Simulation summary

Crystal & Space group & System & Theory & Volume [Å³/atom] & experimental value \\
\hline
A15 W & - & -1% axial strain in the [111] direction & DFT (r2SCAN) & 16.1 & unstrained W (Pm-3n): volume = 16.42 Å³/atom (diffraction) \\
C$_{8}$H$_{4}$N$_{2}$ & P2$_{1}$/c & external pressure of 1.5 GPa & PET-OMat-S+D3(BJ) (machine-learned potential) & 10.1 & C8H4N2 (P21/c) at ambient pressure: volume = 11.77 Å³/atom (293 K, diffraction) \\